## GaAl2N3 in Cc
HSE06 hybrid DFT results
calculated Eg (direct): 4.661 eV
measured: GaAl2N3 (alloy, P63mc): band gap 4.87 eV (film, optical transmittance and reflectance)

## Mg4HgSe2Te3 in Imm2
HSEsol results
calculated Eg (direct): 1.955 eV
hole effective mass mh* harmonically averaged over directions: 0.448 m_e
G_Hill: 14.47 GPa
Hill-averaged Young's modulus: 39.13 GPa
Poisson's ratio (Voigt–Reuss–Hill average): 0.352
longitudinal wave velocity of the polycrystalline aggregate: 3.704 km/s

## tetragonal silver aluminium sulfide in P4̄m2
AM05 results
calculated Eg (direct): 1.564 eV
measured: AgAlS2 (chalcopyrite, I-42d): band gap 3.13 eV

## Ga2AlBP4 in P3m1, +3% biaxial strain in the (10-10) plane
r2SCAN+rVV10+SOC results
calculated Eg (direct): 0.780 eV

## orthorhombic NaKAuAs in Ama2
HSE06 hybrid DFT results
calculated Eg (direct): 1.417 eV

## tetragonal BaScSiF in P4/nmm, under biaxial strain of +1.5% in the (100) plane
HISS results
remark: doubtful: the k-points may have missed a band edge, or a crossing of bands
calculated Eg (direct): 1.644 eV

## cubic IrAsTe in P2₁3
mBJ+SOC results
calculated Eg (direct): 1.587 eV

## zircon-type hafnium silicate, 5 GPa
PBE0 results
calculated Eg (direct): 8.687 eV

## monoclinic Sr₂LaYAg₂Se₆ in Cm
r2SCAN meta-GGA results
calculated Eg (direct): 1.207 eV

## rhombohedral AuPbAs in R3m
HLE16 results
calculated Eg (direct): 0.640 eV

## Sr5Se4Te in I4/m
r2SCAN0 results
calculated Eg (direct): 4.209 eV

## trigonal yttrium orthoaluminate in P3m1, under biaxial strain of -1% in the (0001) plane
GGA-PBEsol results
calculated Eg (direct): 3.150 eV

## cubic Ga₄N₃P in P4̄3m
HSE06 hybrid DFT results
calculated Eg (direct): 0.711 eV

## monoclinic BaAg₂TiF₈ in P2/m
HSE06 hybrid DFT results
calculated Eg (direct): 3.811 eV

## monoclinic InTaSe₄ in P2/c, +2% axial strain along [100] at fixed cross-section
HSE06 hybrid DFT results
remark: doubtful
calculated Eg (direct): 0.585 eV

## elpasolite Cs₂KInF₆
HSE06 hybrid DFT results
calculated Eg (direct): 7.884 eV